Computed values

When a neutral Se vacancy (site 1 of 2) in Pt2S2SeTe (Cm) (36-atom cell) is calculated with HSE06+D3(BJ), the electronic density of states near the Fermi level (within about 0.4 eV) is 0.140 states/eV per atom.
We ran optPBE-vdW on LaNiCu2 (P63/mmc) and found that its electronic density of states near the Fermi level (within about 0.4 eV) is 0.747 states/eV per atom, its VRH shear modulus G is 20.97 GPa, its polycrystalline Young's modulus (Hill) is 57.97 GPa, its C11 is 123.3 GPa, its C12 is 85.79 GPa and its C13 is 51.90 GPa.
We ran AM05 on P_Te (site 4 of 4) in a sheet of Se2Te2TiZr (1-in-12 replacement) and found that its electronic density of states near the Fermi level (within about 0.4 eV) is 0.288 states/eV per atom.
When V_Te^{×} in Se3TeTiZr (P3m1, No. 156) (54 atoms per supercell) is calculated with HSE06+D3(BJ), the electronic density of states near the Fermi level (within about 0.4 eV) is 0.263 states/eV per atom.
When AlC3Ti4 (P6_3/mmc, No. 194) is calculated with AM05, the electronic density of states near the Fermi level (within about 0.4 eV) is 0.291 states/eV per atom.
We ran WC on Co2Ti3W (P4/mmm, No. 123) and found that its electronic density of states near the Fermi level (within about 0.4 eV) is 0.953 states/eV per atom.
When HfS2SeSnTe3Zr (Cm, No. 8) is calculated with HISS, the electronic density of states near the Fermi level (within about 0.4 eV) is 0.196 states/eV per atom.
When Pd_Y^{×} (next to 6 In, 1 Pd and 7 Rh) in In2PdRh3Y2 (P3m1, No. 156) (32 atoms per supercell) is calculated with DFT (PBEsol), the electronic density of states near the Fermi level (within about 0.4 eV) is 0.678 states/eV per atom.
We ran DFT (PBEsol) on P_N in C4NTi4W (R-3m, No. 166) (1-in-4 replacement) and found that its electronic density of states near the Fermi level (within about 0.4 eV) is 0.326 states/eV per atom.
As measured, Fe3Ga (Fm-3m) has an ordered moment of 1.7 μB (for Fe). When D019 Fe3Ga (P63/mmc) is calculated with N12, the electronic density of states near the Fermi level (within about 0.4 eV) is 0.877 states/eV per atom, the near-EF spin polarization is -18.84 % and the largest atomic spin magnetic moment is 2.204 μB.
We ran DFT (r2SCAN) on VIr2Te4Se2 (Cm) and found that its electronic density of states near the Fermi level (within about 0.4 eV) is 0.408 states/eV per atom, its near-EF spin polarization is 13.09 % and its largest atomic spin magnetic moment is 2.046 μB.
When Ba2GaIn3Mg4 (C222, No. 21) is calculated with MS-PBEl, the electronic density of states near the Fermi level (within about 0.4 eV) is 0.613 states/eV per atom.
We ran DFT (LDA) on Sb_Si in Hf3Si2 (P4/mbm, No. 127) (1-in-12 replacement) and found that its electronic density of states near the Fermi level (within about 0.4 eV) is 0.660 states/eV per atom.
When Ag_Pd (next to 6 Cu and 8 Pd) in Cu4GaPd7 (P-3m1, No. 164) (1-in-21 replacement) is calculated with HSE12, the electronic density of states near the Fermi level (within about 0.4 eV) is 0.233 states/eV per atom.
We ran AM05 on Mg2Pd3Pt (Cmmm, No. 65) and found that its electronic density of states near the Fermi level (within about 0.4 eV) is 0.516 states/eV per atom.
When Ag_Zn^{×} (14-fold site) in AgCu2Zn3 (P4/mmm, No. 123) (24 atoms per supercell) is calculated with MN15-L (remark: doubtful), the electronic density of states near the Fermi level (within about 0.4 eV) is 0.233 states/eV per atom.
We ran DFT (PBEsol) on Nb_W (next to 3 Ge and 7 Si) in GeSi5W3 (Fmm2, No. 42) (8.33% Nb doping) and found that its electronic density of states near the Fermi level (within about 0.4 eV) is 0.188 states/eV per atom.
We ran r2SCAN+rVV10 on Li_Ta in 211 MAX phase AlCTa2 (1-in-16 replacement) and found that its electronic density of states near the Fermi level (within about 0.4 eV) is 0.282 states/eV per atom.
When Cd_Al (site 1 of 3) in Al2Ti (Cmmm, No. 65) (1-in-24 replacement) is calculated with DFT (PBEsol), the electronic density of states near the Fermi level (within about 0.4 eV) is 0.504 states/eV per atom.
When V_Zn^{×} (next to 4 Rh and 8 Zn) in Cu2RhZn5 (C2/m, No. 12) (32 atoms per supercell) is calculated with r2SCAN+D3(BJ)+SOC, the electronic density of states near the Fermi level (within about 0.4 eV) is 0.273 states/eV per atom.
We ran DFT (r2SCAN) on V_Nb^{×} (site 4 of 4) in AlC2Nb2W (P3m1, No. 156) (48 atoms per supercell) and found that its electronic density of states near the Fermi level (within about 0.4 eV) is 0.374 states/eV per atom.
When Cd_Ca in Ca2MgPd4Sb3 (P-4m2, No. 115) (1-in-8 replacement) is calculated with DFT (PBEsol), the electronic density of states near the Fermi level (within about 0.4 eV) is 0.488 states/eV per atom.
When N6STe2Zr6 (P-31m, No. 162) is calculated with DFT (r2SCAN), the electronic density of states near the Fermi level (within about 0.4 eV) is 0.049 states/eV per atom.
When C2Hf3N2Zr (P4mm, No. 99) is calculated with optB88-vdW (remark: doubtful: the k-mesh, or the interpolation on it, may be too coarse), the electronic density of states near the Fermi level (within about 0.4 eV) is 0.190 states/eV per atom.